Calculated properties

rhombohedral Y₂ScGaN₄ (R3m)
functional: PET-OMAD-S (machine-learned potential)
ΔEf: -1.43 eV atom⁻¹

orthorhombic CoCuGe₂ (Pmn2₁)
functional: PBE
ΔEf: -0.05 eV atom⁻¹

tetragonal SrBiS₂F (P4/nmm), two-dimensional structure, 1 monolayer
functional: r²SCAN+D3(BJ)
ΔEf: -2.01 eV atom⁻¹

Ga3Al4P2As5 (Cm)
functional: PET-MAD-S 1.6+D3(BJ) (machine-learned potential)
ΔEf: -0.55 eV atom⁻¹

BiSeCl (Pnma)
functional: r²SCAN
remark: doubtful: it includes the strain energy of another functional's geometry
ΔEf: -0.77 eV atom⁻¹

Ga6P2As3Sb (Cm)
functional: r²SCAN
remark: doubtful: it includes the strain energy of another functional's geometry
ΔEf: -0.40 eV atom⁻¹

cubic Zr₃TaC₄ (Pm-3m)
functional: LAK
remark: doubtful: it includes the strain energy of another functional's geometry
ΔEf: -0.91 eV atom⁻¹

B2 ScCd (Pm-3m)
functional: PBEsol
ΔEf: -0.33 eV atom⁻¹

cubic ordered In₀.₇₅Ga₀.₂₅Sb (P-43m)
functional: r²SCAN
remark: doubtful: it includes the strain energy of another functional's geometry
ΔEf: -0.24 eV atom⁻¹

monoclinic LiGeTaO₅ (C2/c)
functional: MACE-MPA-0 (machine-learned potential)
ΔEf: -2.49 eV atom⁻¹

monoclinic YCI (C2/m), two-dimensional structure, 1 monolayer
functional: SevenNet-0 (machine-learned potential)
remark: doubtful: it includes the strain energy of another functional's geometry
ΔEf: -0.99 eV atom⁻¹

monoclinic Ge₂Bi₂Te₅ (Cm)
functional: LDA
ΔEf: -0.09 eV atom⁻¹
measured: Ge2Bi2Te5 (P-3m1): formation enthalpy -210 kJ/mol (powder, 298 K, EMF of concentration cells)

orthorhombic MgHfB₄ (Pmmm)
functional: PET-OMAD-S (machine-learned potential)
ΔEf: -0.57 eV atom⁻¹

GeSi2O6 (C222)
functional: PBEsol
ΔEf: -2.46 eV atom⁻¹

monoclinic MgZnSi₂N₄ (P2₁)
functional: LDA
remark: doubtful: it includes the strain energy of another functional's geometry
ΔEf: -1.31 eV atom⁻¹

Al3Ga3Sb2As4 (P3m1)
functional: PBEsol
ΔEf: -0.26 eV atom⁻¹

rhombohedral CdZnSSe (R3m)
functional: PBE
remark: doubtful: it includes the strain energy of another functional's geometry
ΔEf: -0.61 eV atom⁻¹

monoclinic Sn₂SSe₂Te (Pm)
functional: LDA
remark: doubtful: it includes the strain energy of another functional's geometry
ΔEf: -0.29 eV atom⁻¹

Cd2ZnCl6 (C2/m)
functional: PET-OMAD-S+D3(BJ) (machine-learned potential)
ΔEf: -1.17 eV atom⁻¹

monoclinic LaAlO₃ (C2/m)
functional: MS2
remark: doubtful: it includes the strain energy of another functional's geometry
ΔEf: -3.35 eV atom⁻¹
measured: La2Al2O6 (R-3c): formation enthalpy -3588 kJ/mol (298 K)

monoclinic Mg₃CuCl₈ (P2/m)
functional: PBE+D3(BJ)
ΔEf: -1.61 eV atom⁻¹

Al2AsP (P21/m)
functional: LAK
ΔEf: -0.36 eV atom⁻¹

monoclinic Ga₂AlAs₃ (Pm)
functional: PBEsol
ΔEf: -0.35 eV atom⁻¹

orthorhombic Zr₂SnPbH₆ (Amm2)
functional: PBE
ΔEf: -0.15 eV atom⁻¹

monoclinic ordered PbS₀.₈Te₀.₂ (C2/m)
functional: PBE
ΔEf: -0.50 eV atom⁻¹

orthorhombic HfTiNi₂Sn₂ (Pmn2₁)
functional: WC
remark: doubtful: it includes the strain energy of another functional's geometry
ΔEf: -0.57 eV atom⁻¹

orthorhombic ScInAl₂O₆ (Imm2)
functional: SevenNet-l3i5 (machine-learned potential)
ΔEf: -2.69 eV atom⁻¹

monoclinic SnSiGe (Cm)
functional: PBEsol
remark: doubtful: it includes the strain energy of another functional's geometry
ΔEf: 0.08 eV atom⁻¹

cubic Nb₆CdIn (Pm-3)
functional: LDA
ΔEf: 0.05 eV atom⁻¹

monoclinic Sn₂Ge₄Se₃Te₃ (Cm)
functional: PBEsol
ΔEf: -0.21 eV atom⁻¹

tetragonal Rb₂KAsCl₅F (I4mm)
functional: PBEsol
ΔEf: -1.68 eV atom⁻¹

Hf4Nb2CN5 (P-3m1)
functional: LDA
ΔEf: -1.73 eV atom⁻¹